When strontium iridium oxide (SrIr₂O₆) (space group P3̄1m) is calculated with r²SCAN (remark: without LO-TO splitting), the highest phonon wavenumber at q = 0 (without LO–TO splitting) is 671 cm^-1. When NdTaO₄ (neodymium orthotantalate) (space group P2₁/c) is calculated with r²SCAN (remark: without LO-TO splitting), the highest phonon wavenumber at q = 0 (without LO–TO splitting) is 862 cm^-1. We ran r²SCAN+U on beryllium cobalt aluminum oxide (BeCo₂Al₆O₁₂) (space group R3̄m) (remark: without LO-TO splitting) and found that its highest phonon wavenumber at q = 0 (without LO–TO splitting) is 980 cm^-1. When Sc2TiO5 (space group Cmcm) is calculated with r²SCAN (remark: without LO-TO splitting), the highest phonon wavenumber at q = 0 (without LO–TO splitting) is 782 cm^-1. When HfGeO₄ (hafnium germanate) (space group I4₁md) is calculated with r²SCAN (remark: without LO-TO splitting), the highest phonon wavenumber at q = 0 (without LO–TO splitting) is 846 cm^-1. When NaBeAsO₄ (space group I4̄) is calculated with r²SCAN (remark: without LO-TO splitting), the highest phonon wavenumber at q = 0 (without LO–TO splitting) is 894 cm^-1. We ran r²SCAN on BaAl₂O₄ (barium aluminum oxide) (space group P6₃/mcm) (remark: without LO-TO splitting) and found that its highest phonon wavenumber at q = 0 (without LO–TO splitting) is 1005 cm^-1. When ScAlO3 perovskite (space group Pnma) is calculated with r²SCAN (remark: without LO-TO splitting), the highest phonon wavenumber at q = 0 (without LO–TO splitting) is 728 cm^-1. When lanthanum tungsten oxide (La₂WO₆) (space group P2₁2₁2₁) is calculated with r²SCAN (remark: without LO-TO splitting), the highest phonon wavenumber at q = 0 (without LO–TO splitting) is 841 cm^-1. We ran HSE06 on magnesium tungsten oxide (Mg₃WO₆) (space group R3) (remark: without LO-TO splitting) and found that its highest phonon wavenumber at q = 0 (without LO–TO splitting) is 841 cm^-1. When pyrochlore lutetium digermanate (space group Fd3̄m) is calculated with HSE06 (remark: without LO-TO splitting), the highest phonon wavenumber at q = 0 (without LO–TO splitting) is 790 cm^-1. When YAlO₃ (yttrium monoaluminate) (space group P6₃cm) is calculated with r²SCAN (remark: without LO-TO splitting), the highest phonon wavenumber at q = 0 (without LO–TO splitting) is 859 cm^-1. We ran r²SCAN on PbLa₆O₄(PO₄)₄ (space group P1̄) (remark: without LO-TO splitting) and found that its highest phonon wavenumber at q = 0 (without LO–TO splitting) is 1090 cm^-1. When LaNbO4 (C2/c) is measured, the highest zone-centre phonon is 803 cm⁻¹ (at room temperature, by Raman spectroscopy, on a polycrystal). We ran r²SCAN on LaNbO4 (space group Cmc21) (remark: without LO-TO splitting) and found that its highest phonon wavenumber at q = 0 (without LO–TO splitting) is 804 cm^-1. We ran PBE0 on strontium mercury zirconium oxide (Sr₂₃HgZr₄O₃₂) (space group Amm2) (remark: without LO-TO splitting) and found that its highest phonon wavenumber at q = 0 (without LO–TO splitting) is 624 cm^-1. When Sr₂ZrSnSi₂O₁₀ (space group P1̄) is calculated with r²SCAN (remark: without LO-TO splitting), the highest phonon wavenumber at q = 0 (without LO–TO splitting) is 952 cm^-1. When radium molybdenum oxide (Ra₃Mo₂O₉) (space group R3̄m) is calculated with r²SCAN+U (remark: without LO-TO splitting), the highest phonon wavenumber at q = 0 (without LO–TO splitting) is 837 cm^-1. We ran r²SCAN on Ba2O(O2) (space group P4/nmm) (remark: without LO-TO splitting) and found that its highest phonon wavenumber at q = 0 (without LO–TO splitting) is 915 cm^-1. When lanthanum lutetium chromium oxide (LaLu₃Cr₆O₂₄) (space group C2) is calculated with r²SCAN (remark: without LO-TO splitting), the highest phonon wavenumber at q = 0 (without LO–TO splitting) is 1022 cm^-1. When lutetium tungsten nitride (LuWN₃) (space group C2/c) is calculated with r²SCAN (remark: without LO-TO splitting), the highest phonon wavenumber at q = 0 (without LO–TO splitting) is 1053 cm^-1. We ran r²SCAN+rVV10 on NaSiO(OH)3 (space group R-3) (remark: without LO-TO splitting) and found that its highest phonon wavenumber at q = 0 (without LO–TO splitting) is 2964 cm^-1. When HfTi2O6 (space group Pnma) is calculated with HSE06 (remark: without LO-TO splitting), the highest phonon wavenumber at q = 0 (without LO–TO splitting) is 878 cm^-1. When Sr2MoO5 (space group P1) is calculated with HSE06 (remark: without LO-TO splitting), the highest phonon wavenumber at q = 0 (without LO–TO splitting) is 911 cm^-1. When radium hafnium nitride (RaHfN₂) (space group Pna2₁) is calculated with r²SCAN (remark: without LO-TO splitting), the highest phonon wavenumber at q = 0 (without LO–TO splitting) is 838 cm^-1. When KSnBr₃ (potassium tin tribromide) (space group Pnma) is calculated with HSE06 (remark: without LO-TO splitting), the highest phonon wavenumber at q = 0 (without LO–TO splitting) is 142 cm^-1. When strontium bismuth scandium oxide (Sr₂BiScO₆) (space group P2₁/c) is calculated with r²SCAN (remark: without LO-TO splitting), the highest phonon wavenumber at q = 0 (without LO–TO splitting) is 695 cm^-1. We ran r²SCAN+U on gallium molybdenum oxide (GaMoO₃) (space group C2/c) (remark: without LO-TO splitting) and found that its highest phonon wavenumber at q = 0 (without LO–TO splitting) is 797 cm^-1. When Ba2HfZrO6 (space group Fm-3m) is calculated with r²SCAN (remark: without LO-TO splitting), the highest phonon wavenumber at q = 0 (without LO–TO splitting) is 808 cm^-1. When ilmenite-type NaNbO3 (space group R-3) is calculated with r²SCAN (remark: without LO-TO splitting), the highest phonon wavenumber at q = 0 (without LO–TO splitting) is 795 cm^-1. We ran HSE06 on calcium hafnium oxide (Ca₆HfO₈) (space group Fm3̄m) (remark: without LO-TO splitting) and found that its highest phonon wavenumber at q = 0 (without LO–TO splitting) is 625 cm^-1. We ran r²SCAN on calcium molybdenum oxide (Ca₃MoO₆) (space group R3) (remark: without LO-TO splitting) and found that its highest phonon wavenumber at q = 0 (without LO–TO splitting) is 774 cm^-1. When Pb5Hf4ZrO15 (space group R3m) is calculated with r²SCAN (remark: without LO-TO splitting), the highest phonon wavenumber at q = 0 (without LO–TO splitting) is 804 cm^-1.